DFT results

Task: estimate the GGA-PBE result for SrGa2S4 (space group Fddd).
Answer: clamped-ion dielectric permittivity ε(∞) 5.23

Task: estimate the r²SCAN result for monocalcium gallate (space group #33) (r2SCAN+rVV10 optimized structure).
Answer: clamped-ion dielectric permittivity ε(∞) 3.31

Q: What does r²SCAN give for BaZnF4 (space group Cmc21)?
A: The clamped-ion dielectric permittivity ε(∞) is 2.41.

Task: estimate the HSE result for orthorhombic holmium ferrite (lattice parameters and atomic positions from r2SCAN+U) (remark: on the structure from r²SCAN+U).
Answer: clamped-ion dielectric permittivity ε(∞) 4.97

Task: estimate the revPBE result for CdCl2-type NiI2 (space group R-3m) (remark: it relaxed far from the starting structure).
Answer: clamped-ion dielectric permittivity ε(∞) 5.19

Task: estimate the HSE result for Ca2ZnSi2O7 (space group #113).
Answer: clamped-ion dielectric permittivity ε(∞) 2.76

Q: What does GGA-PBEsol give for wurtzite CdS (space group P63mc)?
A: The clamped-ion dielectric permittivity ε(∞) is 6.26.
Experiment gives it an electronic permittivity of 5.2 (wurtzite, 298 K).

Q: What does revPBE+D3 give for magnesium monoxide (space group #225)?
A: The clamped-ion dielectric permittivity ε(∞) is 3.17.
Experiment gives it an electronic permittivity of 2.95 (NaCl type, infrared reflectivity oscillator fit).

Q: What does PBEsol+U give for CdCl2-type cobaltous chloride (space group #166) (remark: on the crystal relaxed again in that, with a U of 3.32 eV on Co; relaxed again to a c axis 7% longer than its ground state's)?
A: The clamped-ion dielectric permittivity ε(∞) is 3.62.

Q: What does r2SCAN+rVV10 with independent particles and HSE06's gap give for CsCl-type caesium iodide (r2SCAN+rVV10 optimized structure)?
A: The clamped-ion dielectric permittivity ε(∞) is 3.37.
Measurements on CsI (Pm-3m) find an electronic permittivity of 3 (table mostly at 300 K).

Q: What does HSE give for BaTe4O9 (space group #15)?
A: The clamped-ion dielectric permittivity ε(∞) is 3.76.

Task: estimate the r2SCAN with independent particles and HSE06's gap result for chalcopyrite silver selenogallate (geometry optimized with r2SCAN).
Answer: clamped-ion dielectric permittivity ε(∞) 7.17
As measured, AgGaSe2 (I-42d) has an electronic permittivity of 6.8 (chalcopyrite).

Q: What does DFT-LDA give for BeAlSiO4(OH) (space group P21/c)?
A: The clamped-ion dielectric permittivity ε(∞) is 2.91.

Task: estimate the r2SCAN0 result for hexagonal lithium iodate.
Answer: clamped-ion dielectric permittivity ε(∞) 3.13
As measured, it has an electronic permittivity of 3.06 (along c, measured optical dielectric tensor).

Task: estimate the revPBE result for spinel zinc chromite.
Answer: clamped-ion dielectric permittivity ε(∞) 5.91

Q: What does DFT-LDA give for bismuth orthoniobate (space group #52)?
A: The clamped-ion dielectric permittivity ε(∞) is 6.37.

Task: estimate the BLYP result for Cu3CdTi4O12 (space group #204).
Answer: clamped-ion dielectric permittivity ε(∞) 10.8

Task: estimate the PBE+D3 result for ilmenite-type nickel titanium trioxide (remark: D3 may have made this false).
Answer: clamped-ion dielectric permittivity ε(∞) 8.77

Q: What does r²SCAN give for scheelite-type sodium metaperiodate?
A: The clamped-ion dielectric permittivity ε(∞) is 2.99.

Q: What does r2SCANh give for halite (common salt)?
A: The clamped-ion dielectric permittivity ε(∞) is 2.38.
In the lab, it shows an electronic permittivity of 2.34.

Q: What does PBE+D3 give for Ba3ZnSb2O9 (space group P63/mmc)?
A: The clamped-ion dielectric permittivity ε(∞) is 4.37.

Task: estimate the revPBE+D3 result for BaSi2O5 (space group Pnma).
Answer: clamped-ion dielectric permittivity ε(∞) 2.76

Q: What does revPBE+D3 give for thortveitite-type Mn2P2O7 (space group C2/m) (remark: D3 may have made this false)?
A: The clamped-ion dielectric permittivity ε(∞) is 3.42.

Q: What does r2SCAN with independent particles and HSE06's gap give for chalcopyrite zinc tin diphosphide (geometry optimized with r2SCAN)?
A: The clamped-ion dielectric permittivity ε(∞) is 9.88.
In experiments on it, the electronic permittivity is 8.08 (chalcopyrite, 300 K).